Task: estimate the GGA-PBEsol result for tetragonal ZrHfO4 in P-4m2 (+1% isotropic strain within the (001) plane).
Answer: out-of-plane strain ε_⊥ for the (001) orientation -0.397 %

Task: estimate the AM05 result for NbNO in I41md (+3% biaxial strain in the (001) plane).
Answer: cell volume per atom 13.4 Å3/atom
In the lab, unstrained NbNO (P21/c) shows a volume of 10.65 Å³/atom (diffraction).

Q: What does LAK give for tetragonal Sr2LaBiO6 in P4/mmm (remark: doubtful: it includes the strain energy of another functional's geometry)?
A: The enthalpy of formation is -2.33 eV/atom.

Q: What does GGA-PBE give for trigonal SnGe3O8 in P3m1?
A: The cell volume per atom is 23.2 Å3/atom.